ReNbTe4 (P3m1), at 1.5 GPa by DFT-LDA -> density of states within about 0.2 eV of the Fermi level 0.840 states/eV per atom, spin polarisation near the Fermi level 14.17 %, largest spin moment on one atom 0.417 μB
Heusler Co2MnSi (Fm-3m) by PBE+D2 (remark: doubtful: it includes the strain energy of another functional's geometry) -> formation energy -0.44 eV/atom [experimental value: formation enthalpy -169.6 kJ/mol, or -0.4394 eV/atom (powder, 298 K, high-temperature direct synthesis calorimetry)]
Mg$_2$ZnO$_3$ (Immm), -2.4% biaxial strain parallel to (010), zero out-of-plane strain by PBE0@PBE -> calculated band gap 5.92 eV
chalcopyrite AgGaSe$_2$ (I-42d), using the NaGaSe$_2$ cell parameters by HSEsol -> calculated band gap 0.99 eV [experimental value: unstrained AgGaSe2 (I-42d): band gap 1.8 eV]